Crystal, Space group, Case, Method, Remark, Result, experiment
Co6ZnGa5, Cmmm, -, DFT (r2SCAN), -, ρλ figure of merit along the worst transport axis 18.9 ×10⁻¹⁶ Ω m², -
C13H17FO2, C2, -, r²SCAN+rVV10, -, nearest-neighbour H–O distance 0.98 Å; nearest-neighbour C–H distance 1.08 Å; nearest-neighbour C–F distance 1.35 Å; C–C nearest-neighbor distance 1.38 Å; nearest-neighbour C–O distance 1.41 Å, -
HfCo2Ga3, P6/mmm, -, DFT (r2SCAN), -, real part of the dielectric constant at a wavelength of 633 nm 0.17; ε″(633 nm) 18, -
Cs6AgCl5, C2/m, -, r²SCAN+rVV10, -, formation energy from the elements -1.87 eV/atom, -
K4US5, I4, -, r²SCAN+rVV10, -, splitting of the top two valence bands 0.36 eV, -
Sc6Co16Si7, Fm-3m, -, DFT (r2SCAN), "metallic, and in good metals electrons carry most of the heat", Pugh's ratio B/G 1.68; longitudinal wave velocity 6.73 km/s; S-wave velocity VS 3.88 km/s; Debye-averaged speed of sound 4.31 km/s; Debye temperature TD 550 K; minimal lattice thermal conductivity (k_min) 1.5 W/m-K, -
quadruple perovskite ErCu3Fe4O12, -, -, r²SCAN+U, -, valence-band separation Ev1 − Ev2 within the VBM spin channel 0.00 eV, -
PuP2IO8, C2/m, -, r²SCAN+U, -, Pu-site μ_spin magnitude (incl. SOC) 3.40 Bohr magnetons; I-site μ_spin magnitude (incl. SOC) 0.13 Bohr magnetons, -
NaEuMnH6, F-43m, -, DFT (r2SCAN), -, nearest-neighbour Mn–H distance 1.64 Å; nearest-neighbour Eu–H distance 2.56 Å; nearest-neighbour Na–H distance 2.56 Å, -
SrCaIr2N2, P-4m2, -, DFT (r2SCAN), -, real part of the dielectric constant at a wavelength of 633 nm -2.9; ε″(633 nm) 4.5, -
Sr2Zn3AlGe4, P-4m2, -, DFT (r2SCAN), -, CIELAB lightness L* 76; a* -1; b* -4; chroma in the CIE L*a*b* colour space 4, -
K4ZnBi2, C2221, -, hybrid DFT (HSE06), -, theoretical Eg 0.98 eV, -
YScC, P21/m, -, r²SCAN+rVV10, -, ρλ figure of merit along the worst transport axis 63.3 ×10⁻¹⁶ Ω m²; current spin polarisation P -10 %, -
orthorhombic antimony selenide, -, 121Sb Mössbauer resonance, r²SCAN+rVV10, -, mean IS (vs. InSb) -4.74 mm/s, -
Ba2BN2Cl, R-3m, -, r²SCAN shifted to the HSE06 gap, -, "E_onset (direct absorption, α = 1/μm) 4.54 eV; theoretical absorption edge offset above Eg 1.21 eV; E_onset (direct absorption, α = 10/μm) 4.68 eV; coefficient of direct absorption for 589 nm light 0.00 per μm; ideal PCE at 0.5 μm absorber thickness (direct transitions only) 0.0 %", -
Ca2SnO4 (calcium orthostannate), P42/ncm, -, r²SCAN shifted to the HSE06 gap, -, static refractive index n(0) 1.85; electronic part of the relative permittivity (εel) 3.42; index of refraction n for 589 nm light 1.88; Δn (long-wavelength limit) 0.010; birefringence at a wavelength of 589 nm 0.010; Abbe number (νd) 40, -
Na2PbSnF6, R3, -, hybrid DFT (HSE06), -, theoretical direct band gap 4.90 eV; theoretical band gap including spin-orbit coupling 4.60 eV; theoretical min. direct gap (incl. SOC) 4.60 eV, -
Cs3Mg2CdF9, P-3m1, -, DFT (r2SCAN), -, mh (∥ ab) 4.2 mₑ; hole effective mass along [001] 4.8 mₑ, -
Tl2Se2O5, P1, -, DFT (r2SCAN), -, theoretical direct band gap 3.57 eV; theoretical band gap including spin-orbit coupling 3.49 eV, -
TlPbTmCl6, P-31c, -, r²SCAN+rVV10, -, formation energy from the elements -1.93 eV/atom, -
Zr6Co23, Fm-3m, -, DFT (r2SCAN), -, elastic constant C11 264 GPa; elastic constant C12 128 GPa; elastic constant C44 105 GPa, -
Ba2Co2Ge2C, P-1, -, DFT (r2SCAN), -, compression modulus 55 GPa, -
La3GaOS5, Pnma, -, DFT (r2SCAN), -, elastic constant C11 123 GPa; elastic constant C12 48.5 GPa; elastic constant C13 41.0 GPa; elastic constant C22 141 GPa; elastic constant C23 55.7 GPa; elastic constant C33 129 GPa, -
MnFeAs, P-62m, -, DFT (r2SCAN), -, atomic volume 14.2 Å³ per atom, volume = 13.38 Å³/atom (diffraction)
Ba3BiN, Pm-3m, -, r²SCAN+rVV10, -, formation energy from the elements -1.02 eV/atom, -
ZrNiB4, Pbam, -, DFT (r2SCAN), -, average Bader volume of Zr 11.5 Å^3; average Bader volume of Ni 9.4 Å^3; average Bader volume of B 8.1 Å^3, -
In2Ta2NbSe6, R32, -, DFT (r2SCAN), -, spectral width of the hyperbolic regime 0.25 eV; average interband dielectric loss factor ε″ over the 800–2500 nm band 3.8, -
Cu2Pd3O8, C2/m, -, hybrid DFT (HSE06), -, theoretical Eg 2.11 eV, -
CoNi5, P4/mmm, -, DFT (r2SCAN), -, reflectivity for light of wavelength 450 nm 69 %; reflectivity for light of wavelength 550 nm 67 %; reflectivity for light of wavelength 633 nm 68 %; reflectivity for light of wavelength 650 nm 68 %, -
Ho3Ir2Ge3, Cmcm, -, DFT (r2SCAN), -, elastic constant C44 65.4 GPa; elastic constant C55 59.4 GPa; elastic constant C66 52.7 GPa, -
W8Mn, I4/mmm, -, DFT (r2SCAN), -, CIELAB lightness L* 79; a* 3; b* 1; chroma in the CIE L*a*b* colour space 3, -
Ni4PtAl5, P4/mmm, -, DFT (r2SCAN), -, nearest-neighbour Ni–Al distance 2.48 Å; nearest-neighbour Pt–Al distance 2.65 Å, -